{"formula": "LuSc3AlN5", "sg": "R3m", "xc": "MACE-MPA-0 (machine-learned potential)", "elastic constant C44 [GPa]": 140.4, "Poisson's ratio (Hill average)": 0.213, "longitudinal speed of sound in a polycrystal [km/s]": 8.151, "transverse speed of sound in a polycrystal [km/s]": 4.919, "elastic Debye temperature [K]": 722.3}
{"formula": "CuAlSiSe4", "sg": "I-4", "xc": "PET-OMat-S (machine-learned potential)", "elastic constant C44 [GPa]": 36.11}
{"formula": "ordered ZnSe0.5Te0.5", "sg": "R3m", "xc": "MACE-MPA-0 (machine-learned potential)", "elastic constant C44 [GPa]": 19.53, "Poisson's ratio (Hill average)": 0.303, "longitudinal speed of sound in a polycrystal [km/s]": 3.858, "transverse speed of sound in a polycrystal [km/s]": 2.051, "elastic Debye temperature [K]": 228.3}
{"formula": "Ga-III", "sg": "I4/mmm", "xc": "PBE", "elastic constant C44 [GPa]": 8.46}
{"formula": "argutite (GeO2)", "xc": "rigid-ion Morse (force field)", "elastic constant C44 [GPa]": 168.9, "Poisson's ratio (Hill average)": 0.256, "longitudinal speed of sound in a polycrystal [km/s]": 9.015, "transverse speed of sound in a polycrystal [km/s]": 5.164, "elastic Debye temperature [K]": 809.2, "measured": "C44 = 161.5 GPa (single crystal, ultrasonics), Poisson's ratio = 0.26 (tetragonal, isotropic average), longitudinal speed of sound = 8.56 km/s (rutile, 298 K), transverse speed of sound = 4.85 km/s (rutile, polycrystal), Debye temperature = 870 K (tetragonal)"}
{"formula": "ZnO", "sg": "P42/mnm", "xc": "PET-MAD-S 1.6 (machine-learned potential)", "elastic constant C44 [GPa]": 32.94, "Poisson's ratio (Hill average)": 0.384, "longitudinal speed of sound in a polycrystal [km/s]": 5.782, "transverse speed of sound in a polycrystal [km/s]": 2.505, "elastic Debye temperature [K]": 364.9, "measured": "ZnO (P63mc): longitudinal speed of sound = 6.33 km/s, Debye temperature = 415 K; ZnO (ZnO structure, P63mc): transverse speed of sound = 2.8 km/s (polycrystal); ZnO (wurtzite, P63mc): Poisson's ratio = 0.353 (single crystal, 298 K, Hill average from single-crystal constants, ultrasonic pulse)"}
{"formula": "AlBNAs", "sg": "R3m", "xc": "PET-OMAD-S (machine-learned potential)", "elastic constant C44 [GPa]": 66.05, "Poisson's ratio (Hill average)": 0.251, "longitudinal speed of sound in a polycrystal [km/s]": 7.873, "transverse speed of sound in a polycrystal [km/s]": 4.541, "elastic Debye temperature [K]": 649.3}
{"formula": "Li2ScTaIr4", "sg": "R-3m", "xc": "MACE-MPA-0 (machine-learned potential)", "elastic constant C44 [GPa]": 70.34}
{"formula": "NbAs", "sg": "I41md", "case": "on the lattice of NbP", "xc": "AM05", "elastic constant C44 [GPa]": 98.37, "Poisson's ratio (Hill average)": 0.319, "longitudinal speed of sound in a polycrystal [km/s]": 6.897, "transverse speed of sound in a polycrystal [km/s]": 3.558, "elastic Debye temperature [K]": 475.4, "measured": "unstrained NbAs (Weyl semimetal phase, I41md): Debye temperature = 450 K (single crystal, calorimetric, thermal relaxation calorimetry)"}
{"formula": "InN", "xc": "PBEsol", "remark": "doubtful", "elastic constant C44 [GPa]": 46.74, "Poisson's ratio (Hill average)": 0.327, "Vickers hardness (empirical estimate) [GPa]": 7.974, "longitudinal speed of sound in a polycrystal [km/s]": 5.456, "transverse speed of sound in a polycrystal [km/s]": 2.766, "elastic Debye temperature [K]": 370.2, "measured": "Vickers hardness = 11.2 GPa, Debye temperature = 660 K (calorimetric, fit over narrow temperature range, heat capacity Debye fit); InN (P63mc): C44 = 55 GPa (film, grazing-incidence inelastic x-ray scattering)"}
{"formula": "rock-salt ScSb", "sg": "Fm-3m", "xc": "LDA", "elastic constant C44 [GPa]": 24.50, "Poisson's ratio (Hill average)": 0.279, "longitudinal speed of sound in a polycrystal [km/s]": 4.742, "transverse speed of sound in a polycrystal [km/s]": 2.626, "elastic Debye temperature [K]": 303.8}
{"formula": "GaYP2", "sg": "P3m1", "xc": "PBE", "elastic constant C44 [GPa]": -1.72}
{"formula": "LiMg6InO8", "sg": "P4/mmm", "xc": "MACE-MPA-0 (machine-learned potential)", "elastic constant C44 [GPa]": 113.9, "Poisson's ratio (Hill average)": 0.229, "longitudinal speed of sound in a polycrystal [km/s]": 8.290, "transverse speed of sound in a polycrystal [km/s]": 4.917, "elastic Debye temperature [K]": 749.6}
{"formula": "CaCdZnO3", "sg": "P3m1", "xc": "SevenNet-l3i5 (machine-learned potential)", "elastic constant C44 [GPa]": 19.50}
{"formula": "Rh", "sg": "Fm-3m", "xc": "AM05", "elastic constant C44 [GPa]": 218.7, "measured": "C44 = 184.1 GPa (single crystal, 300 K)"}
{"formula": "PtSi", "sg": "Pm-3m", "case": "on the lattice of CoSi", "xc": "PBE", "elastic constant C44 [GPa]": 236.5, "Poisson's ratio (Hill average)": 0.447}
{"formula": "CsBa2PCl2", "sg": "P-6m2", "xc": "SevenNet-l3i5 (machine-learned potential)", "elastic constant C44 [GPa]": 8.18, "Poisson's ratio (Hill average)": 0.308, "longitudinal speed of sound in a polycrystal [km/s]": 3.049, "transverse speed of sound in a polycrystal [km/s]": 1.606, "elastic Debye temperature [K]": 157.7}
{"formula": "ordered GaTe0.25Se0.5S0.25", "sg": "P3m1", "xc": "PET-OMat-S+D3(BJ) (machine-learned potential)", "elastic constant C44 [GPa]": 8.43, "Poisson's ratio (Hill average)": 0.258}
{"formula": "NaBiO2", "sg": "R-3m", "xc": "MACE-MPA-0 (machine-learned potential)", "elastic constant C44 [GPa]": 22.33, "Poisson's ratio (Hill average)": 0.282, "longitudinal speed of sound in a polycrystal [km/s]": 3.826, "transverse speed of sound in a polycrystal [km/s]": 2.107, "elastic Debye temperature [K]": 279.1}
{"formula": "In3PAs2", "sg": "P3m1", "xc": "GFN1-xTB (tight binding)", "elastic constant C44 [GPa]": 13.92, "Poisson's ratio (Hill average)": 0.369, "Vickers hardness (empirical estimate) [GPa]": 2.501, "longitudinal speed of sound in a polycrystal [km/s]": 3.881, "transverse speed of sound in a polycrystal [km/s]": 1.770, "elastic Debye temperature [K]": 196.8}
{"formula": "Mn3Ni3AsP2", "sg": "P-6", "xc": "SevenNet-l3i5 (machine-learned potential)", "remark": "not the ground state", "elastic constant C44 [GPa]": 64.84}
{"formula": "NiMo2", "sg": "I4/mmm", "xc": "PET-OMat-S (machine-learned potential)", "elastic constant C44 [GPa]": 40.15, "Poisson's ratio (Hill average)": 0.395, "longitudinal speed of sound in a polycrystal [km/s]": 5.389, "transverse speed of sound in a polycrystal [km/s]": 2.245, "elastic Debye temperature [K]": 311.8}
{"formula": "ordered W0.25Mo0.75S2", "sg": "P-6m2", "xc": "PET-OMat-S+D3(BJ) (machine-learned potential)", "elastic constant C44 [GPa]": 12.86, "Poisson's ratio (Hill average)": 0.240}
{"formula": "BaSr2PAs", "sg": "P4mm", "xc": "PET-OMat-S+D3(BJ) (machine-learned potential)", "elastic constant C44 [GPa]": 0.69, "Poisson's ratio (Hill average)": 0.414}